formula; space group; system; theory; remark; result; experiment
TaS₂; -; 2D form, +0.8% equibiaxial in-plane strain; GGA-PBEsol; -; "electronic DOS in a window of about ±0.2 eV centered on the Fermi energy 0.740 states/eV per atom; E_strain 2.117 meV/atom; average in-plane stress (tensile positive) 1.280 N/m"; -
cubic Cu₂NiNb; F4̄3m; -; GGA-PBE; -; "electronic DOS in a window of about ±0.2 eV centered on the Fermi energy 0.930 states/eV per atom; ⟨v_F⟩ 2.516 10⁵ m/s"; -
cubic InF₃; Pm3̄m; -3% (110) biaxial strain, out-of-plane dimension fixed; MACE-MPA-0+D3(BJ) (machine-learned potential); without LO-TO splitting; highest Γ-point phonon frequency 633 cm-1; -
orthorhombic VTi₂ZrC₄; Pmmm; -1.2% isotropic strain within the (001) plane; vdW-DF-cx; -; "electronic DOS in a window of about ±0.2 eV centered on the Fermi energy 0.304 states/eV per atom; E_strain 5.354 meV/atom; mean in-plane normal stress in the tension-positive convention -6.991 GPa"; -
In2VPO8; Amm2; +2.4% biaxial strain in the (001) plane; rev-vdW-DF2; -; volume 13.4 Å³ per atom; -
orthorhombic Ge₂N₂O; Cmc2₁; -1.2% isotropic strain within the (100) plane; GGA-PBEsol; -; "length of lattice vector a 9.420 Å; unit cell dimension b 5.726 Å; lattice constant c 5.081 Å; theoretical density 4.587 g/cm^3; average nearest-neighbour interatomic distance 1.802 Å; shortest O nearest-neighbour distance 1.782 Å"; Ge2N2O (Cmc21): a = 9.312, b = 5.755, c = 5.105 Å (diffraction, on the paper's own axes)
rhombohedral NiCoGe₄; R3̄m; -; SevenNet-l3i5 (machine-learned potential); -; "polycrystalline shear modulus in the Voigt-Reuss-Hill approximation 19.17 GPa; Hill-averaged Young's modulus 54.38 GPa; C11 137.7 GPa; C12 98.84 GPa; C13 97.16 GPa; C33 142.5 GPa"; -
tetragonal ZnSrCs₂Br₆; I4/m; -; HSE06@PBE; -; calculated bandgap energy 3.96 eV; -
monoclinic Ti₂SiGe₃; C2; -; GGA-PBEsol; -; electronic DOS in a window of about ±0.2 eV centered on the Fermi energy 0.367 states/eV per atom; -
B2 LiMg; -; -; GGA-PBEsol; -; "electronic DOS in a window of about ±0.2 eV centered on the Fermi energy 0.416 states/eV per atom; ⟨v_F⟩ 9.184 10⁵ m/s; polycrystalline shear modulus in the Voigt-Reuss-Hill approximation 17.14 GPa; Hill-averaged Young's modulus 42.31 GPa; C11 36.65 GPa; C12 21.46 GPa"; -
MgZnO2; P3m1; -; MACE-MPA-0 (machine-learned potential); -; enthalpy of formation -2.17 eV per atom; -
trigonal In₃P₂As; P3m1; +1.5% (0001) biaxial strain, out-of-plane dimension fixed; PET-OMat-S+D3(BJ) (machine-learned potential); -; lowest zone-centre optic mode frequency (negative when imaginary) 41.71 cm-1; -
trigonal Cr₂W₄CN; P3̄m1; -; PET-OMat-S (machine-learned potential); -; volume 12.8 Å³ per atom; -
trigonal Mg₂Ca₂Li₂O₅; P3̄m1; -; GGA-PBE; -; average electron effective mass 0.96 m0; -
orthorhombic Ni₅Ir₃; Cmm2; -; PET-OMat-S (machine-learned potential); -; lowest zone-centre optic mode frequency (negative when imaginary) 89.52 cm-1; -
InAlO3; R3m; -0.75% biaxial strain in the (10-10) plane; MACE-MPA-0 (machine-learned potential); without LO-TO splitting; highest Γ-point phonon frequency 631 cm-1; -
Pb4SSe2Te; R3m; -1% biaxial strain in the (0001) plane; PET-OMat-S (machine-learned potential); -; "E_strain 1.029 meV/atom; mean in-plane normal stress in the tension-positive convention -0.556 GPa"; -
rhombohedral Al₃In₂P₃As₂; R3m; +0.8% isotropic strain within the (0001) plane; GGA-PBEsol; -; calculated bandgap energy 1.34 eV; -
PbSi3C4; P3m1; -; MACE-MPA-0 (machine-learned potential); -; C44 74.70 GPa; -
rhombohedral perovskite GaLaO₃; -; relaxed from R3c; GGA-PBE; -; enthalpy of formation -2.68 eV per atom; -
o-HfO₂; Pca2₁; -2% isotropic strain within the (001) plane; GGA-PBE; -; average electron effective mass 2.21 m0; -
orthorhombic Cs₂Se; Pnma; relaxed from P21/c; HSE06@PBE; -; calculated E_g (direct) 2.766 eV; -
HgMn3Te4; P-3m1; -; GGA-PBE; -; "theoretical density 6.910 g/cm^3; average nearest-neighbour interatomic distance 2.871 Å; length of lattice vector a 4.092 Å; lattice constant c 14.51 Å; mean distance d_avg of the 8 nearest atoms from the Hg site 3.818 Å"; -
orthorhombic Pt₂GeSi; Pmc2₁; ε_[100] = +1.6%, uniaxial; GGA-PBEsol; -; volume 15.6 Å³ per atom; -
tetragonal Co₃RhFe₄; P4/mmm; -1.2% isotropic strain within the (001) plane; GGA-PBEsol; -; "electronic DOS in a window of about ±0.2 eV centered on the Fermi energy 0.810 states/eV per atom; degree of spin polarisation around E_F -61.05 %; max. atomic spin moment m_s 2.809 μB; E_strain 2.223 meV/atom; mean in-plane normal stress in the tension-positive convention -2.586 GPa"; -
ZrSiC2; P3m1; P3m1 order with 38% unlike pairs; PET-OMat-S+D3(BJ) (machine-learned potential); -; enthalpy of formation -0.01 eV per atom; -
SiGe; P63/mmc; -; GFN1-xTB (tight binding); -; "electronic DOS in a window of about ±0.2 eV centered on the Fermi energy 0.469 states/eV per atom; ⟨v_F⟩ 6.433 10⁵ m/s; structural energy difference relative to the I4̄m2 form -56.18 meV/atom"; -
orthorhombic CeGd₃O₄; Amm2; -; r²SCAN; -; net spin moment 3.18 μB/atom; -
rhombohedral Al₂AsSb; R3m; +2.4% isotropic strain within the (101̄0) plane; r²SCAN; -; volume 27.0 Å³ per atom; -
trigonal Cu₃NiPt₂; P3̄m1; -2% isotropic strain within the (0001) plane; GGA-PBE; -; strain along the (0001) plane normal 1.696 %; -
trigonal AlInPAs; P3m1; -; PET-OMAD-S (machine-learned potential); -; enthalpy of formation -0.31 eV per atom; -
HfSnO4; I41/a; at 4 GPa; r²SCAN; -; "length of lattice vector a 5.037 Å; lattice constant c 10.44 Å; theoretical density 9.061 g/cm^3; average nearest-neighbour interatomic distance 2.000 Å; shortest Sn nearest-neighbour distance 1.979 Å; maximum first-shell bond length around tin 1.979 Å"; -